According to MACE-MPA-0 (machine-learned potential), PtNi₃ (Pm3̄m) (at the lattice parameters of Ni₃Fe) has a longitudinal wave speed cL in a polycrystal of 6.310 km s⁻¹, a polycrystalline shear wave velocity of 3.157 km s⁻¹ and an elastic Debye temperature θD of 471.8 K. At the GFN1-xTB (tight binding) level, InN (F4̄3m) (uniaxial [111] strain of +2%, laterally clamped) shows an energy relative to the unstrained structure of 2.512 meV atom⁻¹ and a σ (uniaxial, tension positive) of 2.406 GPa. At the DFT-PBEsol level, ordered Ba₀.₅Sr₀.₅TiO₃ (Pm) (uniaxially strained by +1.5% along [010]) (remark: doubtful: the cells may differ in a second way, such as a distortion that only some of them made, so their differences needn't come from the stated change) shows a cell length a of 3.948 Å, a c of 3.923 Å, an avg. NN distance rNN of 2.089 Å, a minimum first-shell distance around Ti of 1.882 Å, a distance from titanium to the furthest atom in its first coordination sphere of 2.067 Å and a mean ε_trans of -0.509 %. According to DFT-PBE, HfSi₂O₆ (C222) has a me* of 0.59 m_e. According to DFT-PBE, CoIr (R3̄m) (remark: not the ground state) has a DOS near EF (about ±0.2 eV) of 1.394 states/eV per atom, a mean magnitude of the group velocity on the Fermi surface of 3.936 10⁵ m/s, a spin polarization ratio near the Fermi energy of -14.88 % and a max. atomic spin moment ms of 1.533 Bohr magnetons. Experimentally, unstrained Sb (R-3m) has a volume of 30.14 Å³/atom (diffraction). According to DFT-PBE, rhombohedral Sb (-1% (0001) biaxial strain) has a mean atomic volume of 31.5 A^3/atom. According to DFT-PBE, Sb₃O₇F (Cmmm) (remark: doubtful) has a DOS near EF (about ±0.4 eV) of 0.073 states/eV per atom. When unstrained NiNd2O4 (I4/mmm) is measured, the volume is 12.96 Å³/atom (diffraction). According to DFT-PBEsol, NiNd₂O₄ (I4/mmm) (-2% (110) biaxial strain) has a mean atomic volume of 12.1 A^3/atom. According to DFT (r2SCAN), ordered Mg₀.₂₅Zn₀.₇₅O (Amm2) (uniaxially strained by -0.8% along [010]) has a cell length a of 3.226 Å, a unit cell dimension b of 6.401 Å, a c of 9.153 Å, a ρ_calc of 4.997 g/cc, an avg. NN distance rNN of 1.966 Å and a minimum first-shell distance around O of 1.957 Å. At the DFT-PBE level, Al₅V (R3̄c) (+1% (0001) biaxial strain) shows a theoretical energy band gap of 0.00 eV. According to HSE06@PBE, NbZrBaKO₆ (F4̄3m) (+0.8% (001) biaxial strain) has a theoretical lowest direct bandgap of 4.170 eV. At the GFN1-xTB (tight binding) level, ordered TiSe₀.₅S₀.₅ (Pmm2) (+2.4% (010) biaxial strain) shows a theoretical energy band gap of 0.00 eV. According to SevenNet-0 (machine-learned potential), ordered CdS₀.₈Te₀.₂ (R3m) (uniaxial [0001] strain of +1.5%, laterally clamped) has an energy relative to the unstrained structure of 1.458 meV atom⁻¹ and a σ (uniaxial, tension positive) of 1.097 GPa. According to HSE06@PBE, ordered Cd₀.₅Zn₀.₅Cl₂ (I4̄) (-0.5% (100) biaxial strain) has a theoretical lowest direct bandgap of 5.007 eV. At the DFT-PBE level, MnCuRbN₂ (P4̄m2) shows a mean atomic volume of 16.7 A^3/atom. At the DFT (r2SCAN) level, a nanosheet of HfSSe shows an ionization energy of 6.17 eV. At the PET-OMat-S (machine-learned potential) level, TaTiZr₂Si₄ (Pmm2) shows a softest optical mode frequency at q = 0 (negative if unstable) of 44.50 cm^-1. According to optB88-vdW, Ti₂ZrN₃ (Immm) has a mean atomic volume of 10.6 A^3/atom. According to DFT-PBE, Al₃GaSc₂N₆ (P1̄) has a hole effective mass (harmonic mean over directions) of 0.367 m_e and a relative energy taking the C2/m atomic ordering with 57% unlike-species pairs as zero of -25.36 meV atom⁻¹. At the DFT-PBEsol level, InCuO₂ (P3m1) (at the lattice parameters of CuGaO₂) shows a DOS near EF (about ±0.2 eV) of 0.430 states/eV per atom and a mean magnitude of the group velocity on the Fermi surface of 2.146 10⁵ m/s. According to PET-MAD-S 1.6 (machine-learned potential), Ti₅Se₄ (I4/m) (under biaxial strain of +1.5% in the (001) plane, other dimensions fixed) has an energy relative to the unstrained structure of 5.049 meV atom⁻¹ and a ⟨σ∥⟩ (tension positive) of 2.855 GPa. According to HSE06@PBE, beta-NaS (P6₃/mmc) has a theoretical energy band gap of 2.30 eV. At the PET-MAD-S 1.6 (machine-learned potential) level, CdHg2Zn2S5 (Imm2) shows a shear modulus (VRH average) of 19.97 GPa, a Hill-averaged Young's modulus of 54.10 GPa, a Poisson's ratio (Voigt–Reuss–Hill average) of 0.355, a longitudinal wave speed cL in a polycrystal of 3.918 km s⁻¹, a polycrystalline shear wave velocity of 1.858 km s⁻¹ and an elastic Debye temperature θD of 218.5 K. At the MACE-MPA-0 (machine-learned potential) level, OsCaS₃ (Pm3̄m) shows a softest optical mode frequency at q = 0 (negative if unstable) of -204.8 cm^-1. At the DFT (LDA) level, FeIn2TiO6 (P-6m2) shows a DOS near EF (about ±0.2 eV) of 0.473 states/eV per atom, a spin polarization ratio near the Fermi energy of -64.12 % and a max. atomic spin moment ms of 2.069 Bohr magnetons. According to SevenNet-0 (machine-learned potential), Al₂ZnO₄ spinel (+2.4% (001) biaxial strain) has an energy relative to the unstrained structure of 7.974 meV atom⁻¹ and a ⟨σ∥⟩ (tension positive) of 5.328 GPa. According to MACE-MPA-0 (machine-learned potential), ordered Cd₀.₂₅Zn₀.₇₅O (Cm) has a bulk elastic modulus of 113 GPa. At the DFT-PBEsol level, WOS (Cmmm) shows a ρ_calc of 9.096 g/cc, an avg. NN distance rNN of 2.118 Å, a cell length a of 6.914 Å, a unit cell dimension b of 8.405 Å, a c of 2.914 Å and a first-shell ⟨d⟩ at the W site of 2.042 Å. According to DFT (r2SCAN), a sheet of W3S5Se (+2.25% uniaxial strain along a shortest lattice vector) (remark: doubtful) has a hole effective mass (harmonic mean over directions) of 1.997 m_e. According to SevenNet-l3i5 (machine-learned potential), Ca2TiZrO6 (P4/mcc) has a softest optical mode frequency at q = 0 (negative if unstable) of -230.4 cm^-1. According to DFT-PBE, Ti₂PbCaO₅Te (Amm2) (remark: without LO-TO splitting) has an ω_max(Γ) of 793 cm^-1. At the DFT (LDA) level, Mo₂NbCN₂ (P6̄m2) (remark: doubtful: it includes the strain energy of another functional's geometry) shows an E_f of -0.90 eV per atom.